DFT results

GaSbTe<sub>3</sub> in Cm, pressurized to 1 GPa / DFT-LDA / average DOS within approximately ±0.2 eV of the Fermi level 0.348 states/eV per atom
Nb<sub>2</sub>O<sub>8</sub>Pb<sub>3</sub> in C2 / PBE+U / direction-averaged hole mass m<sub>h</sub> (harmonic mean) 1.152 m_e
O<sub>6</sub>ScSr<sub>2</sub>Ta in Amm2, sheared by +3.6% between the [001] and [100] axes / DFT (PBEsol) (remark: doubtful: the cell may not be fully relaxed) / electron effective mass 0.44 m_e
NaZn2Ge2 in I4/mmm, +2% uniaxial strain along [001] / DFT (PBEsol) / unit-cell parameter a 4.154 Å / unit-cell edge length c 10.93 Å / mass density 5.266 g cm⁻³ / average nearest-neighbor distance 2.657 Å / min. Na–1NN distance 3.191 Å / longest Na–neighbour distance in the first coordination sphere 3.432 Å
CrHf<sub>4</sub>N<sub>5</sub> in I4/m, (001) biaxial strain, ε = -3% / DFT (PBEsol) (remark: doubtful) / net magnetic moment μ 0.18 Bohr magnetons per atom
IrLaSi<sub>3</sub> in I4mm, (001) biaxial strain, ε = -1% / DFT-LDA / average volume per atom 17.4 Å³ per atom [measured: unstrained IrLaSi3 (I4mm): volume = 18.04 Å³/atom (diffraction)]
MnNiSb<sub>6</sub> in C2/m / PET-OMat-S (machine-learned potential) / Hill shear modulus 44.71 GPa / Hill Young's modulus E<sub>H</sub> 108.3 GPa / Poisson's ratio (Voigt–Reuss–Hill average) 0.211 / longitudinal wave velocity of the polycrystalline aggregate 4.148 km/s / transverse sound velocity v<sub>t</sub> of the polycrystalline aggregate 2.510 km/s / Debye temperature (elastic) 283.7 K
hexagonal La2O3 in P-3m1, +6.75% shear strain between [1-100] and [11-20] / DFT (PBE) / calculated band gap E<sub>g</sub> 3.67 eV [measured: unstrained La2O3 (P-3m1): band gap = 6.0 eV]
rock-salt gallium mononitride / DFT-LDA / formation energy per atom -0.36 eV/atom [measured: GaN (P63mc): formation enthalpy = -37.7 kcal/mol, or -0.817 eV/atom (N2 equilibrium pressure)]
α-caesium chloride, biaxially strained by +1.5% in the (111) plane, cell otherwise fixed / DFT (PBE) / E(ε) − E(0) 1.161 meV per atom / average of the two in-plane principal stresses (tension taken as positive) 0.441 GPa
SSeW in Cm, +3% uniaxial strain parallel to [010] / PET-OMAD-S+D3(BJ) (machine-learned potential) / E(ε) − E(0) 10.10 meV per atom / uniaxial stress (tension positive) 6.106 GPa
A15 vanadium-gallium in Pm-3n / BLYP / average volume per atom 14.2 Å³ per atom
HfN<sub>3</sub>TiZr in Imm2, -1.6% uniaxial strain parallel to [100] / r2SCAN+rVV10 / calculated band gap E<sub>g</sub> 0.00 eV
Mo<sub>2</sub>STe<sub>3</sub>, sheet / DFT-LDA (remark: doubtful) / EA 3.79 eV
CaO<sub>2</sub>SeTi in P4/mmm / DFT-LDA / average volume per atom 15.1 Å³ per atom
C in Fd-3m, +2% biaxial strain in the (001) plane, other dimensions held / AIREBO (force field) / lowest optical phonon frequency at Γ (imaginary shown as negative) 1515 cm⁻¹
Pb<sub>2</sub>FeTaO<sub>6</sub> (lead ferrotantalate) in Fm-3m, +3% uniaxial deformation along [111], cell otherwise fixed / r2SCAN meta-GGA (remark: not the ground state) / largest atomic spin magnetic moment 3.983 μB / E(ε) − E(0) 10.46 meV per atom / uniaxial stress (tension positive) 8.319 GPa [measured: unstrained Pb2FeTaO6 (alloy, R3m): ordered moment = 3.08 μB (for Fe, 10 K, neutron powder diffraction)]
As<sub>2</sub>GaIn<sub>2</sub>Sb in P-3m1, (0001) biaxial strain, ε = -1.6% / DFT (PBE) / unit-cell parameter a 3.933 Å / unit-cell edge length c 10.62 Å / mass density 6.662 g cm⁻³ / average nearest-neighbor distance 2.822 Å / min. Ga–1NN distance 2.724 Å / longest Ga–neighbour distance in the first coordination sphere 2.724 Å
AsNbO<sub>4</sub> in Pmn2<sub>1</sub> / DFT (PBEsol) (remark: doubtful: it includes the strain energy of another functional's geometry) / formation energy per atom -1.95 eV/atom
CdS<sub>4</sub>Zn<sub>3</sub> in P3m1, (10-10) biaxial strain, ε = -0.75% / PET-MAD-S 1.6+D3(BJ) (machine-learned potential) / average volume per atom 20.5 Å³ per atom
GeS<sub>2</sub>Sr in Pmc2<sub>1</sub> / PBE0@PBE / calculated minimum direct energy gap 1.901 eV
Sb2STe2 in P3m1, -2.4% biaxial strain in the (0001) plane / PBE+D3(BJ) / out-of-plane strain normal to (0001) 2.613 %
O<sub>4</sub>SiSn in Cmmm, (001) biaxial strain, ε = -3% / r2SCAN meta-GGA / average volume per atom 9.5 Å³ per atom
AlGaO<sub>6</sub>Sc<sub>2</sub> in Cm / DFT (PBE) / unit-cell parameter a 11.96 Å / lattice constant b 3.089 Å / unit-cell edge length c 6.408 Å / mass density 4.143 g cm⁻³ / average nearest-neighbor distance 1.942 Å / angle β between the conventional lattice vectors a and c 106.8 degrees
NbSSe, sheet, -0.75% in-plane biaxial strain / GFN1-xTB (tight binding) (remark: without LO-TO splitting) / highest Γ-point phonon frequency 334 cm⁻¹
NbO<sub>4</sub>V in Cmmm, -3% uniaxial strain parallel to [100] / HSE06 hybrid DFT / largest atomic spin magnetic moment 1.484 μB
LaYS<sub>3</sub> (lanthanum yttrium sulfide) in P3m1 / DFT (PBE) / c<sub>13</sub> 48.82 GPa / c<sub>33</sub> 63.99 GPa / c<sub>44</sub> 35.81 GPa
Br<sub>3</sub>Ge<sub>2</sub>I<sub>3</sub>Rb<sub>2</sub> in Cm, at the lattice parameters of Cs<sub>2</sub>Ge<sub>2</sub>Br<sub>3</sub>I<sub>3</sub> / DFT (PBEsol) / average nearest-neighbor distance 2.906 Å / average nearest-neighbor distance at the 12-coordinate Rb site 4.058 Å
8H-carborundum in P6<sub>3</sub>mc, biaxially strained by +3% in the (10-10) plane, cell otherwise fixed / DFT (PBEsol) / direction-averaged hole mass m<sub>h</sub> (harmonic mean) 0.592 m_e / average of the two in-plane principal stresses (tension taken as positive) 15.29 GPa [measured: unstrained SiC (6H, P63mc): hole mass = 1 m_e (single overall value)]
Ba<sub>3</sub>HfO<sub>9</sub>Ti<sub>2</sub> in Pmm2, (001) biaxial strain, ε = -0.8% / r2SCAN meta-GGA / E(ε) − E(0) 2.073 meV per atom / average of the two in-plane principal stresses (tension taken as positive) -2.837 GPa
Co<sub>7</sub>HfV in Cmme / DFT (PBE) / formation energy per atom -0.12 eV/atom
CGeSi<sub>2</sub> in Pmm2 / DFT (PBEsol) / average DOS within approximately ±0.2 eV of the Fermi level 0.161 states/eV per atom / average v<sub>F</sub> 5.218 10⁵ m/s